DFT results

1. GeClI (Pnma): rVV10 mean atomic volume 31 A^3/atom
2. antifluorite Mg2Ge (Fm-3m): WC mean atomic volume 22 A^3/atom
3. NiAs-type barium monoxide, +2.4% uniaxial strain along [1-100]: PET-OMat-S (machine-learned potential) mean atomic volume 22 A^3/atom
4. Y3GeS2 (P-3m1, #164): HSE mean atomic volume 23 A^3/atom
5. Cs2CdSnCl6 (Fm-3m, #225): PET-OMat-S (machine-learned potential) mean atomic volume 33 A^3/atom
6. Cd5Se3Te2 (R3m, #160), +1.5% uniaxial strain along [0001]: MACE-MPA-0 (machine-learned potential) mean atomic volume 33 A^3/atom
7. Cd6Te3S2Se (Cm, #8): GGA-PBEsol mean atomic volume 30 A^3/atom
8. LaAuAs (I41md): HISS mean atomic volume 24 A^3/atom
9. CaMgTe2 (R-3m, #166), -3.6% biaxial strain in the (0001) plane: GGA-PBEsol mean atomic volume 27 A^3/atom
10. RbRhS2 (R-3m, #166): r²SCAN mean atomic volume 21 A^3/atom
11. TiMo6Ga (Amm2, #38): GGA-PBEsol mean atomic volume 15 A^3/atom
12. CaAuP (P6_3/mmc, #194): LDA mean atomic volume 20 A^3/atom [experimental value: volume = 20.47 Å³/atom (diffraction)]
13. Ba3SSe2 (P-3m1, #164): rSCAN mean atomic volume 36 A^3/atom
14. SnGe (Cm, #8): GFN1-xTB (tight binding) mean atomic volume 28 A^3/atom
15. Cu2HgSnSe2Te2 (C2, #5): r²SCAN mean atomic volume 27 A^3/atom
16. RuCo2NiSi8 (P4/mmm), +3% biaxial strain in the (001) plane: GGA-PBEsol mean atomic volume 13 A^3/atom
17. Ta2Mo4C3N3 (P3m1, #156): HSE mean atomic volume 10 A^3/atom
18. MoRu2Ag (P4/mmm, #123): r²SCAN mean atomic volume 15 A^3/atom
19. ZnAsP (I2_12_12_1, #24): r²SCAN mean atomic volume 20 A^3/atom
20. PdGe2 (Pnnm): HSE12s mean atomic volume 17 A^3/atom
21. MnP-type zirconium monotelluride (Pnma, #62): GGA-PBEsol mean atomic volume 24 A^3/atom [experimental value: volume = 24.20 Å³/atom (293 K, diffraction)]
22. ZnGeN2 (I-42d): GGA-PBEsol mean atomic volume 11 A^3/atom [experimental value: ZnGeN2 (Pna21): volume = 11.40 Å³/atom (diffraction)]
23. CaMgZn2Al (I-4m2), +0.75% biaxial strain in the (001) plane: PET-OMat-S (machine-learned potential) mean atomic volume 21 A^3/atom
24. Cu4SnGeS6 (Cm), +2% biaxial strain in the (100) plane: r²SCAN mean atomic volume 20 A^3/atom
25. Lu2SbO2 (I4/mmm): OFR2 mean atomic volume 18 A^3/atom
26. barium zinc oxysulfide (P6_3mc, #186): MS0 mean atomic volume 22 A^3/atom [experimental value: BaZnOS (Cmcm): volume = 19.47 Å³/atom (240 K, diffraction)]
27. KTlInTaSe4 (I222, #23): r²SCAN mean atomic volume 31 A^3/atom
28. Rh5Mg (Cmmm, #65): r²SCAN mean atomic volume 14 A^3/atom
29. eta-AuSn4 (Ccce, #68), -0.8% biaxial strain in the (010) plane: HISS+SOC mean atomic volume 25 A^3/atom [experimental value: unstrained AuSn4 (Aea2): volume = 24.84 Å³/atom (diffraction)]
30. HgPb3Se3Te (R3m, #160), at 8 GPa: B1WC mean atomic volume 24 A^3/atom
31. Mg2CdZn2Se5 (Imm2, #44): PET-OMat-S (machine-learned potential) mean atomic volume 26 A^3/atom
32. LiNbO3-type zinc metagermanate: r2SCAN+D3(BJ) mean atomic volume 9 A^3/atom